Simulation summary

At the G0W0 with the Bethe-Salpeter equation (from r2SCAN) level, RbNa2BO3 in Pmmn (remark: estimated for the indirect exciton, with the direct one at 5.78 eV) shows a calculated optical gap E_opt from G_0W_0 plus the Bethe-Salpeter equation of 5.50 eV. According to G0W0 with the Bethe-Salpeter equation (from r2SCAN), Li2Cl2O6 in No. 31 (remark: estimated for the indirect exciton, with the direct one at 4.18 eV) has a calculated optical gap E_opt from G_0W_0 plus the Bethe-Salpeter equation of 4.02 eV. At the G0W0 with the Bethe-Salpeter equation (from r2SCAN) level, LiBaF3 (lithium barium fluoride) in No. 221 shows a calculated optical gap E_opt from G_0W_0 plus the Bethe-Salpeter equation of 9.91 eV, a lowest direct excitonic transition energy from G₀W₀ and the Bethe–Salpeter equation of 9.91 eV and a calculated exciton binding energy included in the optical gap of 0.97 eV. As measured, LiBaF3 (Pm-3m) has a band gap of 9.8 eV. At the G0W0 with the Bethe-Salpeter equation (from r2SCAN) level, BeCaSiO4 in No. 1 shows a calculated optical gap E_opt from G_0W_0 plus the Bethe-Salpeter equation of 7.72 eV, a lowest direct excitonic transition energy from G₀W₀ and the Bethe–Salpeter equation of 7.79 eV and a calculated exciton binding energy included in the optical gap of 0.76 eV. According to G0W0 with the Bethe-Salpeter equation (from r2SCAN), KVO3 (potassium metavanadate) in No. 4 (remark: estimated for the indirect exciton, with the direct one at 3.36 eV) has a calculated optical gap E_opt from G_0W_0 plus the Bethe-Salpeter equation of 3.26 eV. When KVO3 (Pbcm) is measured, the band gap is 3.1 eV (powder, 295 K, diffuse reflectance). According to G0W0 with the Wannier-Mott model (from r2SCAN), BaGeN2 in No. 64 (remark: with the binding by the Wannier-Mott model) has a calculated optical gap E_opt from G_0W_0 plus the Bethe-Salpeter equation of 3.57 eV. At the G0W0 with the Bethe-Salpeter equation (from r2SCAN) level, SrAs2O6 in P-31m (remark: estimated for the indirect exciton, with the direct one at 6.01 eV) shows a calculated optical gap E_opt from G_0W_0 plus the Bethe-Salpeter equation of 5.70 eV. At the G0W0 with the Bethe-Salpeter equation (from r2SCAN) level, CaSeHBr in No. 186 shows a calculated optical gap E_opt from G_0W_0 plus the Bethe-Salpeter equation of 4.95 eV, a lowest direct excitonic transition energy from G₀W₀ and the Bethe–Salpeter equation of 4.95 eV and a calculated exciton binding energy included in the optical gap of 0.83 eV. According to G0W0 with the Bethe-Salpeter equation (from r2SCAN), beta-lithium gallate has a calculated optical gap E_opt from G_0W_0 plus the Bethe-Salpeter equation of 5.63 eV, a lowest direct excitonic transition energy from G₀W₀ and the Bethe–Salpeter equation of 5.63 eV and a calculated exciton binding energy included in the optical gap of 0.50 eV. As measured, LiGaO2 (Pna21) has a band gap of 5.6 eV (powder, optical band gap). According to G0W0 with the Bethe-Salpeter equation (from r2SCAN), RhVO4 in Pnc2 (remark: estimated for the indirect exciton, with the direct one at 0.90 eV) has a calculated optical gap E_opt from G_0W_0 plus the Bethe-Salpeter equation of 0.55 eV. At the G0W0 with the Wannier-Mott model (from r2SCAN) level, TlI in Cmcm (remark: with the binding by the Wannier-Mott model) shows a calculated optical gap E_opt from G_0W_0 plus the Bethe-Salpeter equation of 3.20 eV. Experiment gives TlI (Cmcm) a band gap of 2.79 eV. According to G0W0 with the Bethe-Salpeter equation (from r2SCAN), gurimite (barium orthovanadate) (remark: estimated for the indirect exciton, with the direct one at 4.22 eV) has a calculated optical gap E_opt from G_0W_0 plus the Bethe-Salpeter equation of 4.03 eV. As measured, Ba3V2O8 (R-3m) has a band gap of 3.8 eV (powder, diffuse reflectance).